Simulation summary

compound; symmetry; case; functional; remark; result; measured
Ba2LaBiO6; R-3; -; LDA; doubtful: it includes the strain energy of another functional's geometry; ΔEf -2.8 eV/atom; -
BaSrZn₂O₂S₂; P3m1, trigonal; -; LDA+U; -; me* 0.24 mₑ; -
K3Ag3P2; R-3m; -; HSE06; -; me* 0.32 mₑ; -
YOCl; R-3m; -; HSE06+D3; -; volume per atom 19 Å3/atom; YOCl (P4/nmm): volume 16.75 Å³/atom (diffraction)
Sr₂Ta₂O₇; Cmcm, orthorhombic; -; GGA-PBEsol; -; volume per atom 14 Å3/atom; Sr2Ta2O7 (Cmc21): volume 13.84 Å³/atom (diffraction)
BaMnGa₂Ge; P4/mmm, tetragonal; -; AM05; -; lowest optical phonon frequency at Γ (imaginary shown as negative) 103.2 cm-1; -
CsCaP; P4/nmm, tetragonal; at 8 GPa; WC; -; calculated minimum vertical band gap 1.393 eV; -
kotulskite (PdTe); -; -0.5% biaxial strain in the (0001) plane; GGA-PBEsol; without LO-TO splitting; highest optical phonon frequency at Γ 182 cm-1; -
CaGeO₃ perovskite; Pnma, orthorhombic; -; r2SCAN+D3(BJ); -; calculated band gap 3.0 eV; -
SrB₂SiS₆; P1, triclinic; -; GGA-PBEsol; doubtful; directionally averaged hole effective mass (harmonic mean) 1.341 mₑ; -
Hf₃TaCN₃; P4/mmm, tetragonal; -; r²SCAN; -; volume per atom 11 Å3/atom; -
Pd₃Sn; R-3m, rhombohedral; -; PBEsol+DMFT; -; "largest local d moment surviving at long times in the paramagnet 0.000 Bohr magnetons; largest instantaneous d-shell moment m_inst 0.674 Bohr magnetons; effective mass enhancement 1.027"; -
CuAu3F8; C2/m; -; HSE06+D3(BJ); -; "directionally averaged hole effective mass (harmonic mean) 1.543 mₑ; highest Gamma-point phonon wavenumber of the calculated cell 530.9 cm-1; highest spin moment of any atom 0.797 Bohr magnetons; formation energy referenced to the Cmce phases of AuF₂ and CuF₂ -59.50 meV/atom"; -
MgYAgCu; F-43m, cubic; -; PET-OMat-S (machine-learned potential); -; "vL (polycrystal) 3.698 km s⁻¹; shear sound speed (polycrystalline) 1.417 km s⁻¹; ΘD (elastic) 176.2 K"; -
Ti₂CSi MAX phase; -; +1.5% biaxial strain in the (0001) plane; HISS; without LO-TO splitting; highest optical phonon frequency at Γ 649 cm-1; -
Ga₄SiGeSe₂; I-4, tetragonal; -; GGA-PBEsol; -; volume per atom 23 Å3/atom; -